First-principles data

BaSr11Lu24O48 [Imm2] | HSE06 | theoretical energy gap: 4.68 eV
SrLa2Te4 [I-42d], (100) surface | the study of adsorption in HSE06 (starting from r2SCAN+rVV10's structures) (remark: at this coverage) | E_ads(H) from HSE06: 1.03 eV
Au₄Bi₂O₅ [Pnna] | B3LYP | theoretical minimum direct band gap: 2.52 eV | theoretical density: 10.33 g cm⁻³ | decomposition energy (negative if stable): 72 meV/atom
Se₄Tl₃V [I-43m] | r²SCAN | magnetization M: 0.00 μB per atom
Cu₂GaInS₄ [I-42m] | HSE06 | theoretical energy gap: 1.47 eV
AuZr [P4/mmm] | r2SCAN+rVV10 | shear modulus of elasticity: 43 GPa | Young's modulus: 116 GPa
Sn3O4 [P21/c] | G0W0@r2SCAN (with r2SCAN's spin-orbit coupling added) | theoretical energy of the minimum direct gap above Eg in G₀W₀ with SO coupling: 0.24 eV
ZnBeO2 [Pna21] | r2SCAN+rVV10 | average volume per atom: 8.9 Å³ per atom
CrP₄ (chromium tetraphosphide) [C2/c] | r²SCAN (remark: the magnetic order is undecided) | maximum local moment m_max: 1.54 μB | Js: 0.00 T | Fermi-level spin polarization magnitude: 0.00 % | E(lowest non-FM order) − E(FM): -4 meV per magnetic atom
IrPt [R-3m] | r²SCAN | bulk modulus: 325 GPa [experimental value: Ir0.5Pt0.5 (fcc solid solution, Fm-3m): bulk modulus = 321 GPa (300 K, synchrotron XRD in diamond anvil cell)]
GeIrLu [Pnma] | r²SCAN | formation enthalpy: -1.01 eV per atom
CaCdPt [Pnma] | r²SCAN | shear modulus of elasticity: 26 GPa | Young's modulus: 71 GPa
BaPd2In3 [P6/mmm] | r²SCAN | theoretical density: 8.03 g cm⁻³ | decomposition energy (negative if stable): 47 meV/atom | E_coh: 3.51 eV per atom | density of states at the Fermi level: 0.58 per eV per atom
CdMg₄Te₅ [I-4], (120) surface, slab: large | the study of adsorption in HSE06 (starting from r2SCAN+rVV10's structures) | CO adsorption energy (HSE06): -0.37 eV
Rb₂SSe₂ [Cmc2₁] | r2SCAN+rVV10 | formation enthalpy: -0.94 eV per atom
ZrVAl [Amm2] | r²SCAN | theoretical density: 5.31 g cm⁻³ | decomposition energy (negative if stable): 61 meV/atom | E_coh: 4.98 eV per atom | density of states at the Fermi level: 0.73 per eV per atom
Mg₆S₅Se [C2/m] | r²SCAN | bulk modulus: 77 GPa
L10 GaTi [P4/mmm] | LDA | bulk modulus: 140 GPa
Cd₃STe₂ [P3m1], substitutional chlorine impurity at the sulfur site | a hydrogen-like model (on r2SCAN+rVV10's band mass) (remark: a hydrogen-like estimate) | EC − ED: 0.02 eV | energy separation between the deepest defect level and the nearest band edge: 0.02 eV
Al₈Mg₈N₈O₇S [P1] | HSE06 | theoretical density: 3.00 g cm⁻³ | decomposition energy (negative if stable): 118 meV/atom
BeHg₃S₄ [I-42m] | PBEsol | bulk modulus: 68 GPa
O₇Pb₃Si₂ [R-3c], neutral oxygen vacancy defect, oxygen chemical potential at its upper limit | r²SCAN | formation energy: 4.86 eV
Rb3BiSe3 [P213] | r2SCANh | average volume per atom: 38.2 Å³ per atom
BiNiSe [P2₁3], (110) surface, NSP calculation | RPBE | specific surface energy: 0.35 J/m^2